First-principles data

Calculations on K₃CuSn₄ [No. 59] with HSE yield a computed Eg of 0.88 eV.
With r²SCAN, we obtain for CrNiAl₂ [No. 123] a computed Eg of 0.00 eV.
With r²SCAN, we obtain for Mg6ZnC3 [Ia-3] a computed Eg of 0.00 eV.
Calculations on BaSr₃Ti₄O₁₂ [No. 107] with HSE yield a computed Eg of 3.34 eV. Experiment gives Ba0.25Sr0.75TiO3 (alloy, Pm-3m) a band gap of 3.4 eV (film, UV-vis spectrophotometry).
Calculations on Ti₂WO₆ [No. 162] with r²SCAN+U yield a computed Eg of 0.43 eV.
With HSE, we obtain for Ge₃Si [No. 156] a computed Eg of 0.62 eV.
Calculations on YGeSiH₄BrF₂ [No. 10] with HSE yield a computed Eg of 3.28 eV.
Calculations on Cu₂InAlSeS₃ [No. 1] with HSE yield a computed Eg of 1.91 eV.
Calculations on mercurous molybdate [No. 13] with HSE yield a computed Eg of 3.66 eV.
With HSE, we obtain for Ag2AuSn5P6 [Cm] a computed Eg of 0.94 eV.
With HSE, we obtain for MgBeO₂ [No. 122] a computed Eg of 6.54 eV.
Calculations on NaTl₂BiF₆ [No. 15] with HSE yield a computed Eg of 5.26 eV.
Calculations on Be₂Ga₄Sn₂SiO₁₄ [No. 1] with HSE yield a computed Eg of 4.46 eV.
With r²SCAN, we obtain for Nb₂MoGe₂ [No. 127] a computed Eg of 0.00 eV.
With r²SCAN, we obtain for TlGaTe2 [I4/mcm] a computed Eg of 0.88 eV. As measured, it has a band gap of 0.84 eV (thermal gap from electrical transport).
With r²SCAN, we obtain for MnPd2 [Pnma] a computed Eg of 0.00 eV.
With GW (G₀W₀@r²SCAN), we obtain for AlN [F-43m] a computed Eg of 5.35 eV. In experiments on AlN (F-43m), the band gap is 5.34 eV (zincblende).
With r²SCAN+rVV10, we obtain for TaOBr3 [C2/m] a computed Eg of 2.63 eV.
With HSE, we obtain for MgZn₂N₂ [No. 12] a computed Eg of 0.95 eV.
Calculations on Ca₂ScIn₂GaO₈ [No. 12] with HSE yield a computed Eg of 3.94 eV.
With r²SCAN, we obtain for Sc₃B₄O [No. 194] a computed Eg of 0.00 eV.
Calculations on LiZrPtTl [F-43m] with r²SCAN+rVV10 yield a computed Eg of 1.14 eV.
Calculations on HfMoTeSe₃ [No. 164] with rev-vdW-DF2 yield a computed Eg of 0.00 eV.
With r²SCANh, we obtain for Sr2Si(CN2)4 [I-42m] a computed Eg of 5.16 eV.
Calculations on Ni10Si3O16 [R-3m] with r²SCAN yield a computed Eg of 2.17 eV.
Calculations on Ge₂SiAs [No. 166] with HSE yield a computed Eg of 0.47 eV.
With r²SCAN+rVV10, we obtain for KNbS2 [P-6m2] a computed Eg of 0.97 eV.
Calculations on NaAlSn₅ [No. 4] with r²SCAN+rVV10 yield a computed Eg of 0.48 eV.
With HSE, we obtain for MoTc₂C₂ [No. 187] a computed Eg of 0.00 eV.
Calculations on ilmenite-type magnesium metastannate with HSE yield a computed Eg of 4.51 eV. When MgSnO3 (phase not stated) is measured, the optical gap is 3.38 eV (film, direct allowed, spray-deposited from 1:1 Mg:Sn solution, annealed at 500 C, Tauc plot).
Calculations on PtHf11S24 [P-31m] with HSE06+D3 yield a computed Eg of 1.65 eV.
Calculations on CdSn₂I₆ [No. 12] with HSE yield a computed Eg of 2.46 eV.